Calculated properties

| Crystal | Symmetry | Case | Functional | Remark | Result | observed |
|---|---|---|---|---|---|---|
| Rb3SF | #221 | - | DSH | - | strong optical absorption onset E_onset at 10 μm⁻¹ 5.020 eV; R at 589 nm 7.255 %; index of refraction at 589 nm 1.737; optical constant k at λ = 589 nm 0.000; index of refraction at 193 nm 2.345; optical constant k at λ = 193 nm 0.957 | - |
| Ag3AsO3 | #161 | - | AM05 | - | hole conductivity effective mass (directional harmonic mean) 1.060 m_e | - |
| Ba2CaF6 | I4/mmm | - | TASK | doubtful | hole conductivity effective mass (directional harmonic mean) 4.693 m_e | - |
| gamma′-Ni3Al | - | (001) plane strained biaxially by +2% | PBEsol | - | calculated density 7.636 g cm⁻³; avg. NN distance rNN 2.482 Å; minimum distance from Al to its nearest neighbors 2.482 Å; longest Al bond length in the first coordination shell 2.538 Å; relative change in the (001) interplanar spacing -2.603 % | unstrained Ni3Al (Pm-3m): density = 7.5 g/cm³ |
| Ba6ZrO8 | Fm-3m | - | LDA | - | calculated bandgap 2.51 eV | - |
| FeGaAl | #107 | at p = 8 GPa | HSE06 | - | cell parameter a 2.960 Å; c-axis lattice parameter 8.167 Å; calculated density 7.081 g cm⁻³; avg. NN distance rNN 2.442 Å; minimum distance from Ga to its nearest neighbors 2.467 Å; longest Ga bond length in the first coordination shell 2.960 Å | - |
| CaSnS2 | #123 | - | PBEsol | - | mean atomic volume 23.2 A^3/atom | - |
| Rb2AgCoCl6 | #164 | - | LDA | - | electron effective mass m* 1.35 m_e | - |
| SnC | #187 | - | PET-MAD-S 1.6 (machine-learned potential) | - | mean atomic volume 14.3 A^3/atom | - |
| CdZn2S2Se | R3m | - | PET-OMAD-S (machine-learned potential) | - | mean atomic volume 22.0 A^3/atom | - |
| Cu3NbSe4 | #121 | - | M05-2X | - | calculated bandgap 3.64 eV | Cu3NbSe4 (P-43m): band gap = 2.13 eV (optical) |
| HfTa4C3N | #8 | under uniaxial strain of +1% in the [100] direction | MVS | - | calculated bandgap 0.00 eV | - |
| Ag2ZnSnS4 | #121 | - | r²SCAN | - | cell parameter a 5.482 Å; c-axis lattice parameter 12.18 Å; calculated density 4.790 g cm⁻³; avg. NN distance rNN 2.410 Å | a = 5.786, c = 10.829 Å (pirquitasite, stannite type); Ag2ZnSnS4 (pirquitasite, I-4): density = 4.822 g/cm³ (calculated from X-ray cell, X-ray diffraction) |
| NbMoWReSe8 | #25 | (010) plane strained biaxially by -0.75% | rVV10 | - | calculated bandgap 0.00 eV | - |
| Fe2Pd5 | #15 | under uniaxial strain of -2.4% in the [010] direction | EAM (force field) | - | mean atomic volume 13.9 A^3/atom | - |
| HfSn2 | #181 | - | vdW-DF2 | - | density of electronic states g(E) within roughly 0.2 eV on either side of the Fermi level 0.404 states/eV per atom | - |
| In3AlP4 | #166 | under uniaxial strain of +3% in the [0001] direction | LDA (VWN) | doubtful | density of electronic states g(E) within roughly 0.2 eV on either side of the Fermi level 0.511 states/eV per atom | - |
| Tl2MnSnTe4 | I-42m | +2% biaxial strain in the (001) plane | HSE06 | - | calculated bandgap 1.18 eV | - |
| FePd2Ni | #139 | - | PBEsol+DMFT | - | largest paramagnetic-state d-shell local moment at long times 2.852 μB; largest equal-time local magnetic moment of any d shell 2.985 μB | - |
| V3Mn4Ge | #166 | - | PBEsol | - | mean atomic volume 11.5 A^3/atom | - |
| K5CuAs2 | R-3m | - | MACE-MPA-0 (machine-learned potential) | - | formation energy -0.33 eV per atom | - |
| CAtN | #160 | at the lattice parameters of CIN | HSE06+D3 | - | calculated bandgap 5.04 eV | - |
| Au2GaSb2 | #36 | - | HSEsol | - | density of electronic states g(E) within roughly 0.2 eV on either side of the Fermi level 0.340 states/eV per atom | - |
| Co7In | Fm-3m | - | r²SCAN | - | formation energy 0.16 eV per atom | - |
| BeMn3Te4 | #115 | - | HSE06 | - | net magnetization 0.00 Bohr magnetons per atom | - |
| CuSbTe | #31 | - | PBEsol | - | density of electronic states g(E) within roughly 0.2 eV on either side of the Fermi level 0.384 states/eV per atom | - |
| ZrNbTi2V2Ru2 | #115 | - | PET-OMat-S (machine-learned potential) | - | bulk modulus 146 GPa | - |
| L12 FePd3 | - | at p = 7.5 GPa | r2SCAN-L | - | mean atomic volume 14.1 A^3/atom | - |
| Ba2SeH2 | #139 | under uniaxial strain of +0.8% in the [100] direction | HSE06 | doubtful: two programs disagree under PBEsol | hole conductivity effective mass (directional harmonic mean) 2.094 m_e | - |
| MgZr4N5 | #71 | - | HSE06 | - | calculated bandgap 0.00 eV | - |
| Hg2TeS | #123 | - | PBEsol | - | mean atomic volume 24.0 A^3/atom | - |
| CrTe2 | C2/m | spins up-up-down | r2SCAN+SOC | - | net magnetization 0.29 Bohr magnetons per atom | CrTe2 (P-3m1): saturation moment per atom = 0.7 μB (magnetisation) |